Computed values

We ran CHGNet 0.3.0 (machine-learned potential) on fcc Rh (+1% axial strain in the [110] direction) and found that its volume is 14.3 Å³ per atom. Experimentally, unstrained Rh (Fm-3m) has a volume of 13.75 Å³/atom (diffraction).
When cubic Ti3ZrN4 (Pm-3m) is calculated with GGA-PBEsol, the volume is 10.0 Å³ per atom.
When orthorhombic WNb2VSe8 (Pmm2) is calculated with BEEF-vdW, the volume is 23.2 Å³ per atom.
We ran GGA-PBEsol on monoclinic PtNiTe10 (C2/m) and found that its volume is 27.6 Å³ per atom.
When tetragonal BiCuAg (I4/mmm) (+1.2% axial strain in the [100] direction) is calculated with r2SCAN meta-GGA, the volume is 20.3 Å³ per atom.
When tetragonal Ga2Tl (I4/mmm) is calculated with GGA-PBEsol, the volume is 21.7 Å³ per atom.
When chalcopyrite MgSiP2 (-0.5% axial strain in the [100] direction) is calculated with GGA-PBEsol, the volume is 20.7 Å³ per atom. As measured, unstrained MgSiP2 (I-42d) has a volume of 20.65 Å³/atom (diffraction).
When trigonal PbGe2SSe2 (P3m1) is calculated with SOGGA11, the volume is 22.2 Å³ per atom.